{"formula": "Na2NiVF7", "sg": "Imma", "case": "neutral Na vacancy (Vac_{Na}) (site 1 of 2), calculated in a cell of 44 atoms", "xc": "hybrid DFT (HSE06)", "remark": "not the ground state; doubtful", "theoretical widest DOS gap near the Fermi level EF [eV]": 1.204}
{"formula": "In2Al5As6Sb", "sg": "R3m", "xc": "SevenNet-0+D3(BJ) (machine-learned potential)", "bulk modulus K [GPa]": 62}
{"formula": "AgAlS2", "sg": "P3m1", "xc": "DFT (r2SCAN)", "lattice constant a [Å]": 3.517, "length of lattice vector c [Å]": 6.852, "experiment": "a = 3.5, c = 6.84 Å (diffraction)"}
{"formula": "Pd3Bi2S2", "sg": "I213", "case": "neutral Pd self-interstitial (Pd_{i}), 28-site supercell, all Δμ = 0 relative to the elemental phases", "xc": "DFT-LDA", "remark": "doubtful: it includes the strain energy of another functional's geometry", "E_form [eV]": 0.29}
{"formula": "Rh2CuAl", "sg": "Fm-3m", "case": "Mn-on-Cu substitution (Mn_{Cu}), 1-in-8 replacement", "xc": "DFT (r2SCAN)", "lattice constant a [Å]": 5.929, "mean dopant-site bond length (CN = 8) [Å]": 2.573, "ΔV/V (per-atom volumes) [%]": 0.523}
{"formula": "Fe8Si(110) surface", "sg": "I4/mmm", "case": "slab thickness = 10.3 Å", "xc": "hybrid DFT (HSE06)", "remark": "doubtful", "electron work function [eV]": 4.62}
{"formula": "NpAs2(100) surface", "sg": "P4/nmm", "case": "slab thickness = 3.9 Å", "xc": "DFT-LDA", "electron work function [eV]": 4.67}
{"formula": "BaMg2S3(010) surface", "sg": "Immm", "case": "slab thickness = 10.3 Å", "xc": "WC", "remark": "doubtful: it includes the strain energy of another functional's geometry", "surface energy γ [J/m^2]": 0.54}
{"formula": "Ag2CdI4(101) surface", "sg": "I-42m", "case": "slab thickness = 11.3 Å", "xc": "HISS", "ionization energy [eV]": 7.13}
{"formula": "Sc3In3Al2N8", "sg": "C2", "xc": "hybrid DFT (HSE06)", "theoretical widest DOS gap near the Fermi level EF [eV]": 3.195, "theoretical E_LUMO − E_HOMO [eV]": 3.195}
{"formula": "wurtzite BP", "sg": "P63mc", "case": "Br substituting for P, 4.17% Br", "xc": "DFT (PBEsol)", "remark": "doubtful: the cell's symmetry or starting geometry may have kept it from a lower structure", "theoretical widest DOS gap near the Fermi level EF [eV]": 0.457, "theoretical E_LUMO − E_HOMO [eV]": 0.000, "experiment": "undoped BP (adamantine, F-43m): band gap 2.0 eV (300 K)"}
{"formula": "Pb4CdS5", "sg": "I4/m", "xc": "DFT (r2SCAN)", "cell volume per atom [Å³/atom]": 25.5}
{"formula": "BaScAuTe3", "sg": "Cmcm", "xc": "hybrid DFT (HSE06)", "theoretical band gap [eV]": 0.82}
{"formula": "hcp Ag", "case": "substitutional In (In_{Ag}), 1-in-36 replacement", "xc": "HSEsol", "remark": "doubtful", "near-Fermi-level density of states (DOS, window half-width ≈ 0.4 eV) [states/eV per atom]": 0.203}
{"formula": "CaMg4Sn3", "sg": "P4/mmm", "case": "neutral Mg vacancy (V_{Mg}), calculated in a cell of 32 atoms", "xc": "HSE12s", "near-Fermi-level density of states (DOS, window half-width ≈ 0.4 eV) [states/eV per atom]": 0.195}
{"formula": "LiAgC2(11-20) surface", "sg": "P-6m2", "case": "slab thickness = 3.8 Å", "xc": "HLE16", "CBM depth below vacuum [eV]": 3.51}
{"formula": "PtCu4Ni2", "sg": "P-1", "xc": "DFT (r2SCAN)", "mass per unit volume [g/cc]": 11.44, "⟨dNN⟩ [Å]": 2.498, "lattice constant a [Å]": 4.410, "cell length b [Å]": 4.422, "length of lattice vector c [Å]": 4.425, "Ni–neighbour distance averaged over the 12 closest atoms [Å]": 2.543}
{"formula": "FeGa4Al", "sg": "I4/mcm", "case": "Ge-on-Al substitution (Ge_{Al}), 1-in-4 replacement", "xc": "DFT (PBEsol)", "near-Fermi-level density of states (DOS, window half-width ≈ 0.4 eV) [states/eV per atom]": 0.600, "spin polarization near the Fermi level [%]": -7.35, "cell spin magnetic moment [μ_B]": 0.743, "maximum site-projected spin moment [μ_B]": 0.198}
{"formula": "PtTe5(100) surface", "sg": "Cmmm", "case": "slab thickness = 6.2 Å", "xc": "MS-B86bl", "electron work function [eV]": 4.77}
{"formula": "Sc3GeS2(001) surface", "sg": "Immm", "case": "slab thickness = 11.2 Å", "xc": "hybrid DFT (HSE06)", "remark": "doubtful: it includes the strain energy of another functional's geometry", "surface energy γ [J/m^2]": 1.09}
{"formula": "La2Pd6Sn", "sg": "P-3", "case": "neutral La interstitial, 27-atom cell, from the pure elements", "xc": "TM", "remark": "doubtful: it includes the strain energy of another functional's geometry", "E_form [eV]": 2.26}
{"formula": "Mg4CuGa", "sg": "I422", "case": "In-on-Mg substitution (In_{Mg}), 1-in-16 replacement", "xc": "DFT (r2SCAN)", "near-Fermi-level density of states (DOS, window half-width ≈ 0.4 eV) [states/eV per atom]": 0.351}
{"formula": "PtAg15", "sg": "P-6m2", "case": "neutral Ag vacancy (V_{Ag}) (site 4 of 5), calculated in a cell of 32 atoms", "xc": "SG4", "near-Fermi-level density of states (DOS, window half-width ≈ 0.4 eV) [states/eV per atom]": 0.305}
{"formula": "K2NiF4-type Ca2SiO4", "sg": "I4/mmm", "xc": "hybrid DFT (HSE06)", "lattice constant a [Å]": 3.567, "length of lattice vector c [Å]": 11.62, "experiment": "a = 3.564, c = 11.66 Å (K2NiF4 type, synthesized at 22-26 GPa, powder X-ray diffraction)"}